Computed values

When NpAs (Fm-3m) is measured, the ordered moment is 2.5 μB (for Np). At the PBEsol level, NpAs [Fm-3m] shows an electronic DOS in a window of about ±0.2 eV centered on the Fermi energy of 3.518 states/eV per atom, an average electron speed at the Fermi level of 0.842 10⁵ m/s, a near-EF spin polarization of 91.07 % and a maximum local spin moment of 3.581 μB.

According to v2-sregTM, Hf2NbSb (hafnium niobium antimonide) [#40] (on the lattice of Ti2NbSb) has an electronic DOS in a window of about ±0.2 eV centered on the Fermi energy of 1.057 states/eV per atom.